| compound | symmetry | system | lab value | theory | remark | result |
|---|---|---|---|---|---|---|
| scandium orthovanadate | Cmcm | - | - | PBEsol | doubtful | hole mass (harmonic mean over directions) 1.920 m_e |
| FeNi2HgN | P4/mmm | in the FeNi2ZnN lattice | - | LAK | - | density of states within about 0.2 eV of the Fermi level 0.375 states/eV per atom; spin polarisation near the Fermi level -20.12 %; largest spin moment on one atom 2.696 μB |
| CdPbTeO6 | P312 | - | - | MACE-MPA-0 (machine-learned potential) | - | formation energy -1.15 eV per atom |
| Ga2AlP2As | Imm2 | - | - | GFN1-xTB (tight binding) | without LO-TO splitting | highest zone-center phonon frequency 393 cm⁻¹ |
| ordered Cd0.25Mg0.75O | P-4m2 | - | - | HSE06 | - | calculated smallest direct gap 3.241 eV; shear modulus (Hill average) 40.13 GPa; Young's modulus (Hill average) 108.3 GPa; elastic constant C11 196.0 GPa; elastic constant C12 56.19 GPa; elastic constant C13 109.0 GPa |
| TaNiSi | P-6m2 | - | - | HSE06 | - | density of states within about 0.2 eV of the Fermi level 0.281 states/eV per atom; mean Fermi velocity 4.435 10⁵ m/s |
| MgCuSi | P4/nmm | - | - | LDA | - | volume 15.1 Å³ per atom |
| BaAlGaSn2 | I-4m2 | - | - | r2SCAN | - | volume 28.1 Å³ per atom |
| magnesium orthogermanate | P-3m1 | - | Mg2GeO4 (Fd-3m): volume = 10.01 Å³/atom (diffraction) | r2SCAN+D3(BJ) | - | volume 10.8 Å³ per atom |
| alpha-gallium sesquioxide | R-3c | biaxial ε_∥ = -3.6%, (10-10) plane | - | r2SCAN | - | energy relative to the unstrained cell 32.56 meV/atom; mean in-plane stress, positive in tension -15.38 GPa |
| Au3B2 | R-3c | - | - | r2SCAN | - | density of states within about 0.2 eV of the Fermi level 0.248 states/eV per atom |
| C3BrN | P21/m | under 1 GPa pressure | - | HSE06+D3 | - | longest distance from C to its first shell of neighbours 1.355 Å; change in volume -10.49 % |
| GeS2 | P3121 | +1.5% biaxial strain in the (0001) plane | - | r2SCAN | - | lowest optical phonon at the zone centre (negative if imaginary) 48.56 cm⁻¹ |
| Ba2Y2O5 | C2/m | -3% uniaxial strain along [100] | - | r2SCAN | - | volume 17.2 Å³ per atom |
| Ba2AuP | R3m | - | - | PBEsol | - | volume 34.9 Å³ per atom |
| AuS | C2/m | -2.25% biaxial strain in the (100) plane | - | HSE06+D3 | - | longest distance from Au to its first shell of neighbours 2.343 Å; strain normal to the (100) plane 2.957 % |
| Ta2CoIr3 | R-3m | - | - | HSE06 | doubtful: the cells may be in different spin or electronic states, so their differences needn't come from the stated change | volume 14.8 Å³ per atom |
| Ba2Ru | P63mc | - | - | r2SCAN | - | formation energy 0.50 eV per atom |
| Mg6GeO8 | Fm-3m | (001) in-plane biaxial strain of -4.5%, no out-of-plane cell relaxation | - | PBEsol | - | calculated smallest direct gap 4.760 eV |
| Ag4Al3 | Immm | biaxial ε_∥ = -2%, (001) plane | - | EAM (force field) | doubtful: it relaxed to a cell whose proportions differ from the given one's by over 8% | lowest optical phonon at the zone centre (negative if imaginary) 45.21 cm⁻¹ |
| Y4FeRuNi2 | I4/mmm | biaxial ε_∥ = -1.5%, (110) plane | - | MS-B86bl | - | density of states within about 0.2 eV of the Fermi level 0.394 states/eV per atom |
| ordered Zn0.75Hg0.25S | Amm2 | - | - | Stillinger-Weber (force field) | - | highest zone-centre vibration of the computed cell 566.7 cm⁻¹; energy of mixing from ZnS and HgS in the P42/mnm structure 13.11 meV/atom |
| ordered CdPbS0.5SeTe0.5 | Amm2 | - | - | PET-OMat-S (machine-learned potential) | - | lowest optical phonon at the zone centre (negative if imaginary) 15.02 cm⁻¹ |
| MoVRuC | P-3m1 | - | - | r2SCAN+SOC | - | volume 12.1 Å³ per atom |